Relaxed structures from a DFT study of vanadium (V, which isn't a vacancy) on Pb's site in PbZrO3 (Pbam)

They can include metastable forms and reference structures, such as a clean host or a free molecule. Learned potentials proposed many of the starting structures, and made any amorphous part.

A periodic cell (O48Pb15VZr16, charge +2, atomic moments summing to 0.9 μB), relaxed in r2SCAN with forces of up to 0.27 eV/Å left:
80
Lattice="-5.9157 0 8.2202 5.9157 0 8.2202 0 11.8259 0" pbc="T T T"
O -0.039 3.029 1.494
O -0.264 9.135 1.946
Zr 1.423 4.369 2.025
Zr -1.388 7.387 2.027
O 0.057 5.933 2.33
O 0.379 0.538 2.731
O 1.291 3.295 4.041
O -1.299 1.951 4.118
Pb -1.732 4.615 4.103
Pb 1.734 7.338 4.113
O -1.67 7.737 4.107
O 1.334 9.984 4.101
Pb -1.176 10.166 4.137
V 0.512 1.639 4.253
O 0.299 0.346 5.536
O 2.943 5.762 5.644
O -2.896 5.838 5.832
O 0.04 5.905 5.865
O 3.153 11.646 6.041
O -2.779 11.673 6.035
Zr 4.386 1.442 6.145
Zr 1.593 10.354 6.12
Zr 1.438 4.365 6.193
Zr -1.4 7.366 6.185
Zr -4.355 10.361 6.187
Zr -1.61 1.49 6.275
O -0.261 9.105 6.27
O 0.068 2.834 6.399
O -3.18 8.652 6.373
O 2.708 8.663 6.363
O -2.916 2.97 6.504
O 3.054 2.959 6.493
O -1.165 1.047 8.213
O 4.754 0.977 8.23
Pb -4.7 1.578 8.197
Pb 1.234 1.561 8.24
Pb 4.27 4.319 8.202
O -4.175 4.83 8.243
O 1.623 4.763 8.17
O -1.766 7.054 8.23
O 4.163 7.105 8.203
Pb -4.181 7.467 8.199
Pb 4.663 10.297 8.161
O 1.173 10.645 8.174
Pb -1.745 4.397 8.256
Pb 1.75 7.444 8.261
Pb -1.246 10.304 8.293
O -4.755 10.633 8.262
O -2.869 2.984 9.926
O 0.111 2.861 9.99
O 3.035 2.97 9.951
O -3.185 8.707 10.05
O 2.737 8.661 10.07
O -0.186 8.996 10.103
Zr 4.386 1.492 10.194
Zr 1.581 10.375 10.248
Zr -1.537 1.467 10.301
Zr 1.431 4.439 10.268
Zr -1.438 7.387 10.296
Zr -4.317 10.386 10.323
O -2.723 11.631 10.367
O 3.144 11.709 10.383
O -0.046 5.881 10.486
O 0.141 0.058 10.611
O 3.007 5.859 10.575
O -2.958 5.777 10.743
Pb 1.183 1.442 12.306
O -1.268 1.779 12.331
O 1.56 4.073 12.329
Pb -1.507 4.572 12.318
Pb 1.791 7.504 12.307
O -1.657 7.732 12.322
O 1.432 10.006 12.322
Pb -1.117 10.34 12.318
O 0.142 0.061 14.033
O -0.056 5.879 14.165
Zr 1.423 4.457 14.369
Zr -1.441 7.394 14.357
O -0.192 8.991 14.529
O 0.085 2.898 14.724

A periodic cell (O48Pb15VZr16, charge +1, atomic moments summing to 1.8 μB), relaxed in r2SCAN with forces of up to 0.18 eV/Å left:
80
Lattice="-5.9157 0 8.2202 5.9157 0 8.2202 0 11.8259 0" pbc="T T T"
O 0.09 2.816 1.833
O -0.287 9.104 1.921
Zr -1.429 7.372 2.028
Zr 1.42 4.383 2.086
O 0.013 5.914 2.296
O 0.206 0.278 2.591
V 0.555 1.645 3.959
O -1.384 1.907 4.09
O 1.347 3.508 4.136
Pb -1.803 4.543 4.092
Pb 1.727 7.406 4.111
O -1.689 7.751 4.1
O 1.313 9.976 4.101
Pb -1.188 10.231 4.074
O 0.325 0.45 5.525
O 2.96 5.795 5.69
O -2.923 5.855 5.848
O 0.048 5.967 5.915
Zr 4.371 1.469 6.133
Zr 1.405 4.385 6.112
Zr 1.541 10.429 6.103
O 3.159 11.646 6.061
O -2.792 11.691 6.057
Zr -1.542 1.476 6.192
Zr -1.422 7.392 6.169
Zr -4.369 10.38 6.17
O -0.303 9.144 6.27
O -3.221 8.66 6.362
O 2.686 8.707 6.354
O -2.888 2.982 6.46
O 3.028 2.978 6.504
O -0.027 3.003 6.628
Pb 4.637 10.312 8.147
O -1.172 1.018 8.199
O 4.734 1.066 8.213
Pb -4.711 1.569 8.217
Pb 1.203 1.59 8.201
Pb -1.742 4.337 8.194
Pb 4.119 4.372 8.196
O 1.726 4.813 8.183
O -1.789 7.106 8.221
O 4.122 7.081 8.196
Pb -4.193 7.444 8.194
Pb 1.713 7.46 8.202
O -4.771 10.638 8.238
O 1.13 10.641 8.163
O -4.26 4.753 8.257
Pb -1.287 10.312 8.255
O -2.859 2.983 9.936
O 0.109 2.867 9.966
O 3.028 3.006 9.953
O 2.708 8.665 10.046
O -3.234 8.682 10.064
O -0.217 8.989 10.094
Zr 4.307 1.461 10.196
Zr 1.522 10.355 10.235
Zr -1.546 1.451 10.275
Zr 1.4 4.464 10.256
Zr -1.479 7.398 10.281
Zr -4.38 10.398 10.301
O -2.818 11.686 10.375
O 3.073 11.687 10.37
O -0.076 5.886 10.485
O 0.089 0.04 10.63
O 2.98 5.865 10.602
O -2.98 5.794 10.768
Pb 1.147 1.456 12.316
O -1.302 1.8 12.318
O 1.559 4.085 12.321
Pb -1.559 4.58 12.31
Pb 1.775 7.491 12.341
O -1.675 7.745 12.322
O 1.391 9.995 12.318
Pb -1.147 10.367 12.336
O 0.107 0.055 14.016
O -0.05 5.905 14.161
Zr 1.405 4.448 14.393
Zr -1.469 7.396 14.356
O -0.225 9.011 14.544
O 0.092 2.873 14.662

A periodic cell (O48Pb15VZr16, atomic moments summing to 2.7 μB), relaxed in r2SCAN with forces of up to 0.24 eV/Å left:
80
Lattice="-5.9157 0 8.2202 5.9157 0 8.2202 0 11.8259 0" pbc="T T T"
O 0.07 2.905 1.704
O -0.225 9.067 1.871
Zr -1.487 1.459 2.117
Zr 1.423 4.375 2.091
Zr -1.405 7.34 2.08
O 0.07 5.952 2.256
O 0.076 0.096 2.554
V 1.483 0.391 4.128
O -1.64 1.86 4.121
O 1.665 4.073 4.126
Pb 1.797 7.233 4.109
O -1.634 7.755 4.122
O 1.342 10.132 4.124
Pb -1.239 10.366 4.074
Pb -1.804 4.36 4.152
O 0.063 0.086 5.698
O 2.845 0.07 5.812
O -2.953 5.908 5.822
O 2.932 5.951 5.805
O 0.036 5.926 5.989
Zr -1.487 1.448 6.128
O -2.93 11.787 6.058
Zr 4.348 1.424 6.162
Zr 1.409 4.383 6.161
Zr -1.416 7.349 6.16
Zr -4.368 10.335 6.174
Zr 1.503 10.274 6.236
O 3.169 3.118 6.39
O -3.122 8.732 6.435
O 2.838 8.788 6.442
O -0.189 9.025 6.414
O 0.089 2.89 6.548
O -2.78 3.076 6.463
O 4.69 1.075 8.205
Pb -4.735 1.529 8.197
Pb -1.713 4.294 8.214
O -4.146 4.78 8.243
O 1.781 4.784 8.222
O -1.748 7.063 8.228
O 4.168 7.07 8.244
Pb -4.129 7.346 8.214
Pb 1.777 7.347 8.246
Pb 4.658 10.248 8.185
O -4.741 10.707 8.239
O 1.185 10.704 8.231
O -1.224 1.07 8.262
Pb 1.162 1.523 8.274
Pb 4.203 4.313 8.255
Pb -1.259 10.229 8.268
O 0.14 2.836 10.028
O 3.106 3.048 9.985
O -2.787 3.076 10.039
O -3.102 8.768 10.029
O 2.747 8.685 10.074
O -0.19 9.005 10.057
Zr -4.405 10.281 10.229
Zr -1.564 1.433 10.311
Zr 1.439 4.403 10.277
Zr -1.395 7.336 10.296
Zr 1.547 10.344 10.29
O 0.074 5.939 10.423
O 3.049 11.724 10.416
O -3.05 0.049 10.666
O -2.964 5.936 10.661
O 2.996 5.881 10.651
O 0.001 11.819 10.65
O -1.278 1.869 12.344
O 1.659 4.055 12.342
Pb 1.806 7.361 12.296
O -1.583 7.728 12.343
O 1.347 9.986 12.344
Pb -1.167 10.296 12.328
Pb 1.188 1.459 12.385
Pb -1.803 4.352 12.391
O -0.029 11.797 14.034
O 0.01 5.883 14.261
Zr 1.439 4.415 14.416
Zr -1.399 7.348 14.389
O 0.179 2.798 14.628
O -0.16 8.98 14.642

A periodic cell (O48Pb15VZr16, atomic moments summing to 2.7 μB), relaxed in r2SCAN with forces of up to 0.17 eV/Å left:
80
Lattice="-5.9157 0 8.2202 5.9157 0 8.2202 0 11.8259 0" pbc="T T T"
O 0.034 2.99 1.562
O -0.259 9.126 1.908
Zr -1.439 1.483 2.077
Zr 1.434 4.4 2.107
Zr -1.395 7.396 2.055
O 0.083 5.982 2.239
O 0.258 0.271 2.601
Pb 1.778 7.452 4.041
O -1.343 1.893 4.137
O 1.485 3.749 4.081
Pb -1.807 4.503 4.147
O -1.643 7.735 4.111
O 1.371 9.939 4.106
Pb -1.13 10.381 4.091
V 0.7 1.68 4.457
O 0.052 0.064 5.673
O 2.952 5.841 5.705
O -2.953 5.902 5.799
O -0.026 5.855 5.986
O 3 11.792 6.04
Zr 1.454 4.424 6.13
Zr 1.525 10.39 6.13
O -2.914 11.775 6.068
Zr -1.562 1.446 6.22
Zr 4.388 1.448 6.171
Zr -1.407 7.388 6.169
Zr -4.379 10.347 6.183
O 0.261 2.706 6.295
O -2.779 3.074 6.44
O 3.157 3.053 6.449
O -3.156 8.7 6.395
O 2.744 8.715 6.397
O -0.196 9.02 6.378
O 4.766 1.039 8.227
O -1.131 1.124 8.226
Pb -4.693 1.567 8.22
O 1.696 4.72 8.194
O -4.129 4.822 8.227
O -1.782 7.063 8.234
O 4.154 7.105 8.214
Pb -4.172 7.464 8.245
Pb 1.753 7.466 8.227
Pb 4.668 10.314 8.188
O -4.755 10.639 8.248
O 1.187 10.679 8.213
Pb 1.262 1.554 8.254
Pb 4.202 4.339 8.265
Pb -1.777 4.407 8.253
Pb -1.221 10.313 8.288
O -2.844 3.002 9.944
O 0.153 2.848 10.046
O 3.101 3.013 10
O 2.737 8.687 10.049
O -3.208 8.685 10.091
O -0.196 9.022 10.083
Zr -1.523 1.479 10.299
Zr 1.438 4.449 10.268
Zr -1.425 7.386 10.288
Zr 1.589 10.391 10.275
Zr -4.365 10.455 10.321
O -2.733 11.656 10.335
O 3.144 11.72 10.392
O 0.002 5.918 10.467
O 0.116 0.048 10.634
O 3.001 5.882 10.601
O -2.91 5.816 10.699
O -1.29 1.804 12.336
O 1.621 4.08 12.338
Pb 1.823 7.435 12.316
O -1.651 7.752 12.326
O 1.396 9.998 12.326
Pb -1.116 10.377 12.295
Pb 1.167 1.493 12.359
Pb -1.656 4.526 12.366
O 0.05 0.002 14.013
O -0.061 5.871 14.181
Zr 1.425 4.475 14.4
Zr -1.447 7.397 14.375
O 0.197 2.824 14.649
O -0.179 8.98 14.566

A periodic cell (O48Pb15VZr16, charge -1, atomic moments summing to 3.3 μB), relaxed in r2SCAN with forces of up to 0.17 eV/Å left:
80
Lattice="-5.9157 0 8.2202 5.9157 0 8.2202 0 11.8259 0" pbc="T T T"
O 0.044 2.914 1.715
O -0.18 8.965 1.803
Zr -1.458 1.462 2.142
Zr 1.396 4.411 2.09
Zr -1.425 7.37 2.069
O 0.042 5.948 2.175
O -0.069 11.754 2.293
O -1.707 1.766 4.114
O 1.659 4.195 4.091
Pb 1.8 7.402 4.063
O -1.649 7.755 4.107
O 1.263 9.945 4.112
Pb -1.8 4.415 4.153
Pb -1.157 10.415 4.155
O 0.037 0.06 5.787
V 1.51 1.532 5.841
O -2.891 5.849 5.781
O 3.012 5.884 5.812
O 2.959 11.803 5.91
O 0.049 6.029 6.013
Zr 1.395 4.506 6.142
O -2.886 11.729 6.107
Zr -1.53 1.482 6.167
O 0.028 2.959 6.198
Zr -1.435 7.421 6.174
Zr 1.509 10.332 6.158
Zr -4.385 10.356 6.19
O 3.011 3 6.27
O -3.227 8.652 6.341
O -0.269 9.098 6.342
O 2.72 8.693 6.36
O -2.868 3.035 6.506
O 4.684 1.131 8.191
O -1.209 1.154 8.246
Pb -4.725 1.568 8.212
O -4.156 4.828 8.224
O 1.739 4.795 8.206
O -1.774 7.122 8.218
O 4.112 7.053 8.221
Pb 1.739 7.418 8.203
O -4.714 10.63 8.234
O 1.18 10.599 8.219
Pb -1.801 4.346 8.252
Pb 4.129 4.336 8.275
Pb -4.215 7.452 8.29
Pb -1.252 10.406 8.26
Pb 4.722 10.355 8.334
Pb 1.359 1.388 8.655
O 3.041 3.004 9.926
O -2.874 3.031 9.973
O 0.073 2.929 10.096
O -3.197 8.691 10.108
O 2.745 8.676 10.056
O -0.239 9.07 10.115
Zr -1.586 1.472 10.299
Zr 1.409 4.468 10.287
Zr -1.422 7.385 10.267
Zr 1.544 10.307 10.293
Zr -4.391 10.392 10.319
O 2.96 11.789 10.294
O 0.079 6.007 10.418
O -2.861 11.711 10.395
O 0.044 0.038 10.597
O 3.031 5.821 10.638
O -2.887 5.862 10.589
Pb 1.212 1.494 12.319
O -1.281 1.817 12.321
O 1.652 4.061 12.343
O -1.641 7.743 12.331
O 1.34 10.004 12.335
Pb -1.152 10.312 12.301
Pb -1.837 4.457 12.353
Pb 1.802 7.415 12.395
O 0.06 0.038 14.038
O 0.065 5.991 14.221
Zr -1.484 1.45 14.371
Zr 1.416 4.465 14.404
Zr -1.421 7.402 14.395
O -0.226 9.043 14.591
O 0.117 2.889 14.656

A periodic cell (O48Pb15VZr16, charge -3, atomic moments summing to 3.3 μB), relaxed in r2SCAN with forces of up to 0.12 eV/Å left:
80
Lattice="-5.9157 0 8.2202 5.9157 0 8.2202 0 11.8259 0" pbc="T T T"
O -0.05 8.882 1.803
O 0.256 2.723 1.918
Zr -1.364 7.392 2.065
O -0.037 5.829 2.23
O -0.158 11.59 2.17
V 0.266 2.595 4.01
O -1.406 1.326 4.085
Pb -1.802 4.605 4.137
O -1.633 7.663 4.136
O 1.277 10.12 4.114
Pb -1.161 10.551 4.052
O 1.674 4.079 4.167
Pb 1.844 7.343 4.172
O 2.908 5.938 5.747
O -3.128 6.065 5.934
O 0.221 2.682 6.029
O 2.96 0.003 6.078
O -0.086 5.761 6.123
O -0.22 11.561 6.142
O -3.066 0.103 6.247
Zr 4.365 1.447 6.173
Zr -1.518 1.458 6.165
O -2.712 3.142 6.234
Zr -1.414 7.357 6.177
Zr -4.39 10.372 6.156
Zr 1.569 10.407 6.152
Zr 1.472 4.41 6.334
O 2.828 8.744 6.285
O -0.066 8.829 6.425
O 3.218 3.141 6.498
O -2.969 8.887 6.533
Pb -1.162 10.265 8.005
Pb -4.602 1.491 8.13
O 4.832 1.136 8.191
Pb -1.448 4.236 8.21
Pb 4.344 4.547 8.212
O -4.345 4.587 8.218
O 2.114 5.162 8.212
O -1.731 7.067 8.238
O 4.228 7.133 8.221
Pb -4.122 7.497 8.176
Pb 1.756 7.6 8.206
O 1.312 10.354 8.223
O -4.715 10.677 8.223
O -1.264 1.584 8.252
Pb 1.201 1.866 8.284
Pb 4.771 10.411 8.394
O 3.123 3.042 9.952
O -3.092 8.762 10.028
Zr 1.456 4.45 10.131
Zr 4.419 1.476 10.219
O -2.687 3.169 10.171
O 2.822 8.719 10.172
O -0.1 8.91 10.17
O -2.944 0.006 10.335
Zr -1.549 1.473 10.338
Zr -4.419 4.441 10.254
O -0.037 5.827 10.305
Zr -1.408 7.384 10.261
Zr -4.338 10.379 10.304
Zr 1.538 10.414 10.253
O 2.997 11.784 10.293
O 0.245 2.712 10.411
O 2.964 5.915 10.629
O -0.057 11.743 10.618
O -3.007 5.955 10.67
Pb 1.81 7.454 12.158
Pb 1.185 1.691 12.338
O 1.646 4.142 12.284
O -1.612 7.696 12.325
O 1.41 10.014 12.339
Pb -1.109 10.373 12.283
O -1.379 1.75 12.382
Pb -1.822 4.415 12.36
O -0.082 11.708 14.057
O -0.161 5.75 14.287
Zr 1.444 4.469 14.38
Zr -1.389 7.405 14.377
O 0.285 2.708 14.479
O 0.013 8.84 14.592

A periodic cell (O48Pb15VZr16, charge +1, atomic moments summing to 1.8 μB), relaxed in r2SCAN with forces of up to 0.19 eV/Å left:
80
Lattice="-5.9157 0 8.2202 5.9157 0 8.2202 0 11.8259 0" pbc="T T T"
O 0.005 3.012 1.566
O -0.269 9.152 1.947
Zr -1.389 7.396 2.047
Zr 1.436 4.392 2.104
O 0.087 5.98 2.3
O 0.35 0.451 2.709
O -1.355 1.917 4.129
O 1.383 3.525 4.064
Pb -1.778 4.55 4.133
Pb 1.765 7.412 4.07
O -1.659 7.751 4.115
O 1.36 9.971 4.113
Pb -1.143 10.273 4.144
V 0.581 1.674 4.316
O 0.194 0.23 5.621
O 2.951 5.804 5.666
O -2.926 5.883 5.826
O 0.013 5.885 5.928
Zr 1.457 4.392 6.12
Zr 1.56 10.393 6.133
O -2.833 11.708 6.059
O 3.1 11.712 6.072
Zr -1.588 1.464 6.244
Zr 4.401 1.455 6.162
Zr -1.4 7.378 6.182
Zr -4.369 10.356 6.196
O 0.177 2.746 6.281
O -0.237 9.083 6.312
O -3.166 8.68 6.398
O 2.728 8.695 6.395
O -2.834 3.035 6.472
O 3.114 3.007 6.482
O 4.779 1.02 8.239
O -1.142 1.101 8.222
Pb -4.68 1.602 8.231
Pb 1.244 1.558 8.223
Pb 4.207 4.349 8.244
O 1.667 4.723 8.168
O -4.153 4.816 8.248
O -1.77 7.075 8.241
O 4.162 7.104 8.215
Pb 1.759 7.443 8.248
Pb -4.171 7.477 8.231
Pb 4.661 10.314 8.177
O 1.18 10.667 8.201
Pb -1.777 4.402 8.252
Pb -1.234 10.312 8.293
O -4.754 10.647 8.27
O -2.854 2.994 9.928
O 0.138 2.86 10.022
O 3.071 2.992 9.979
O -3.202 8.714 10.081
O 2.733 8.671 10.063
O -0.189 9.015 10.099
Zr -1.518 1.487 10.306
Zr 4.418 1.485 10.251
Zr 1.439 4.447 10.262
Zr -1.432 7.395 10.298
Zr -4.346 10.447 10.335
Zr 1.586 10.386 10.268
O -2.718 11.651 10.355
O 3.158 11.699 10.382
O -0.019 5.906 10.485
O 0.129 0.052 10.64
O 3.012 5.87 10.581
O -2.928 5.809 10.732
Pb 1.185 1.47 12.339
O -1.269 1.8 12.34
O 1.591 4.091 12.334
Pb 1.811 7.478 12.318
O -1.644 7.749 12.33
O 1.419 9.994 12.332
Pb -1.117 10.381 12.301
Pb -1.547 4.576 12.361
O 0.1 0.027 14.019
O -0.071 5.867 14.162
Zr 1.43 4.473 14.398
Zr -1.45 7.405 14.372
O -0.178 8.98 14.57
O 0.155 2.859 14.684

A periodic cell (O48Pb15VZr16, atomic moments summing to 2.6 μB), relaxed in r2SCAN with forces of up to 0.16 eV/Å left:
80
Lattice="-5.9157 0 8.2202 5.9157 0 8.2202 0 11.8259 0" pbc="T T T"
O -0.051 8.844 1.71
O 0.285 2.689 2.03
Zr -1.402 7.378 2.039
O -0.075 5.797 2.206
O -0.205 11.584 2.225
O -1.306 1.626 4.106
V 0.573 2.324 4.103
O 1.601 4.002 4.106
Pb -1.815 4.564 4.109
Pb 1.806 7.396 4.107
O -1.606 7.71 4.107
O 1.259 10.028 4.107
Pb -1.16 10.432 4.107
O -3.004 5.931 5.764
O 2.896 5.925 5.751
O 2.944 0.029 6.048
O -0.074 5.798 6.007
O -0.204 11.585 5.991
O -3.064 0.1 6.113
Zr 4.362 1.489 6.138
Zr 1.552 10.403 6.137
Zr -1.524 1.454 6.201
O 0.285 2.691 6.176
Zr 1.465 4.449 6.191
Zr -1.401 7.379 6.176
Zr -4.39 10.362 6.155
O -2.729 3.113 6.371
O 3.204 3.15 6.413
O -3.053 8.794 6.429
O 2.806 8.76 6.402
O -0.053 8.845 6.507
Pb -1.167 10.346 8.092
O -1.146 1.228 8.235
O 4.768 1.222 8.199
Pb -4.645 1.472 8.161
Pb -1.721 4.4 8.195
Pb 4.194 4.402 8.238
O -4.154 4.722 8.212
O 1.759 4.724 8.222
O -1.776 6.982 8.226
O 4.139 6.984 8.209
Pb -4.192 7.538 8.238
Pb 1.724 7.54 8.199
O -4.7 10.709 8.214
O 1.218 10.709 8.221
Pb 1.273 1.473 8.27
Pb 4.748 10.34 8.339
O -2.706 3.154 10.028
O -3.108 8.76 10.033
O 2.864 8.797 10.007
O -0.078 8.9 9.997
O 0.263 2.742 10.097
O 3.188 3.113 10.059
Zr 4.391 1.452 10.232
Zr -4.452 4.449 10.242
O 2.849 0.102 10.325
Zr -1.553 1.487 10.296
Zr 1.413 4.436 10.277
Zr -1.416 7.407 10.264
Zr -4.365 10.403 10.297
Zr 1.525 10.362 10.279
O -2.974 0.03 10.384
O -0.096 5.814 10.455
O -0.065 11.756 10.645
O -3.02 5.926 10.684
O 2.908 5.933 10.671
Pb 1.176 1.527 12.324
O -1.29 1.836 12.327
O 1.595 4.066 12.328
Pb -1.692 4.521 12.32
Pb 1.809 7.411 12.33
O -1.635 7.722 12.328
O 1.36 9.999 12.327
Pb -1.162 10.427 12.33
O -0.064 11.756 14.012
O -0.092 5.818 14.202
Zr 1.411 4.436 14.378
Zr -1.417 7.404 14.391
O 0.258 2.746 14.562
O -0.081 8.903 14.656

A periodic cell (O96Pb31VZr32, charge +3), relaxed in r2SCAN:
160
Lattice="0 11.8259 -8.2202 0 -11.8259 -8.2202 -11.8314 0 -8.2202" pbc="T T T"
O -11.401 0.555 -21.945
O -10.518 -1.794 -20.55
O -10.56 3.147 -20.551
V -11.398 1.585 -20.55
O -11.401 0.555 -19.154
O -5.82 0.064 -18.848
O -11.787 5.897 -18.785
O -11.809 -5.86 -18.65
O -8.689 -0.176 -18.569
Zr -10.426 -7.385 -18.516
Zr -10.223 -1.494 -18.517
Zr -7.473 1.455 -18.527
Zr -10.41 4.358 -18.417
O -9.115 -3.127 -18.267
O -6.146 -2.788 -18.289
O -11.717 -8.954 -18.175
O -5.81 2.891 -18.203
O -8.796 2.987 -18.141
Pb -10.568 -10.279 -16.517
Pb -7.618 -7.492 -16.454
Pb -7.136 -1.469 -16.455
O -10.707 -1.145 -16.491
O -1.197 1.005 -16.453
Pb -4.755 1.553 -16.496
O -10.115 4.815 -16.465
O -7.733 7.028 -16.453
O -10.115 -7.011 -16.416
O -7.732 -4.798 -16.428
Pb -10.103 -4.418 -16.434
O -4.714 -1.199 -16.438
O -7.1 1.1 -16.444
Pb -10.569 1.547 -16.364
Pb -7.618 4.334 -16.427
Pb -10.102 7.407 -16.446
O -10.708 10.679 -16.39
O -8.796 -8.839 -14.74
O -11.715 2.871 -14.704
O -5.808 2.885 -14.692
O -8.759 3.042 -14.684
O -2.909 3 -14.731
O -9.1 -3.149 -14.629
O -3.171 -3.118 -14.612
O -6.108 -2.836 -14.552
Zr -1.617 1.546 -14.562
O -9.114 8.7 -14.613
Zr -10.41 -7.468 -14.463
O -0.288 -2.652 -14.496
Zr -7.473 -10.371 -14.354
Zr -4.497 -7.371 -14.396
Zr -7.363 -4.415 -14.38
Zr -10.292 -1.478 -14.393
Zr -4.346 -1.446 -14.387
Zr -7.447 1.465 -14.391
Zr -10.426 4.441 -14.365
Zr -4.52 4.465 -14.382
Zr -7.341 7.382 -14.391
Zr -10.223 10.332 -14.363
O -8.838 -0.037 -14.273
O -8.689 11.65 -14.315
O -2.782 -0.095 -14.225
O -5.915 5.947 -14.233
O -11.809 5.965 -14.231
O -11.789 -5.93 -14.095
O -5.972 -5.936 -14.136
O -2.928 -5.907 -14.025
O -11.773 0.049 -14.02
O -5.849 0.041 -14.02
O -8.865 5.883 -14.005
O -2.902 5.851 -14.031
O -8.916 -6.054 -13.868
Pb -4.739 -10.399 -12.331
O -7.229 -10.015 -12.331
O -4.29 -7.718 -12.33
Pb -1.825 -7.352 -12.331
Pb -7.43 -7.212 -12.33
Pb -10.09 -4.499 -12.33
Pb -4.168 -4.411 -12.33
O -7.58 -4.101 -12.33
O -1.651 -4.018 -12.33
O -10.455 -1.757 -12.33
O -4.531 -1.82 -12.33
Pb -1.218 -1.696 -12.33
Pb -7.038 -1.502 -12.33
Pb -10.631 1.374 -12.331
Pb -4.786 1.487 -12.33
O -7.224 1.838 -12.33
O -1.283 1.953 -12.33
O -10.24 4.072 -12.33
O -4.34 4.085 -12.33
Pb -7.692 4.482 -12.33
Pb -1.761 4.643 -12.331
Pb -10.038 7.334 -12.33
Pb -4.123 7.471 -12.33
O -7.57 7.743 -12.33
O -4.581 9.974 -12.33
Pb -7.059 10.319 -12.329
O -8.915 -6.054 -10.792
O -8.865 5.882 -10.655
O -2.928 -5.907 -10.635
O -11.773 0.05 -10.64
O -5.849 0.042 -10.641
O -2.901 5.85 -10.63
O -5.972 -5.935 -10.525
O -2.785 -0.094 -10.436
O -8.838 -0.038 -10.386
O -5.914 5.948 -10.428
Zr -4.497 -7.371 -10.264
Zr -7.363 -4.415 -10.281
Zr -1.431 -4.426 -10.262
Zr -10.293 -1.478 -10.267
Zr -4.346 -1.446 -10.273
Zr -7.448 1.465 -10.27
Zr -4.52 4.465 -10.279
Zr -7.341 7.381 -10.268
Zr -1.395 7.365 -10.283
Zr -4.369 10.361 -10.277
O -0.288 -2.652 -10.162
O -6.108 -2.836 -10.109
Zr -1.617 1.546 -10.098
O -3.176 8.67 -10.089
O -0.203 9.029 -10.102
O -2.821 -8.771 -10.009
O -9.102 -3.15 -10.033
O -3.172 -3.119 -10.049
O -5.81 2.886 -9.969
O -8.761 3.04 -9.976
O -2.91 2.999 -9.929
O -0.034 2.972 -9.793
Pb -1.736 -7.397 -8.275
Pb -1.265 10.269 -8.271
O -4.187 -6.987 -8.227
O -1.726 -4.704 -8.214
Pb -4.19 -4.356 -8.209
Pb -1.264 -1.557 -8.168
Pb -7.136 -1.469 -8.204
O -4.714 -1.199 -8.223
O -1.197 1.006 -8.207
O -7.099 1.1 -8.217
Pb -4.755 1.553 -8.165
Pb -1.736 4.429 -8.166
O -4.186 4.839 -8.213
O -1.726 7.122 -8.226
Pb -4.19 7.469 -8.23
O -0.033 -8.855 -6.648
O -5.809 2.89 -6.458
O -3.174 -3.153 -6.352
O -6.144 -2.789 -6.372
O -2.819 3.057 -6.43
O -0.201 -2.799 -6.34
Zr -1.395 -4.461 -6.157
Zr -4.369 -1.465 -6.164
Zr -1.431 7.4 -6.178
Zr -1.539 1.465 -6.134
O -2.891 -0.063 -5.984
O -5.821 0.063 -5.813
O -1.648 -4.115 -4.11
Pb -1.146 -1.504 -4.109
O -1.318 1.841 -4.11
O -2.889 -0.065 -2.235
Zr -1.539 1.465 -2.086
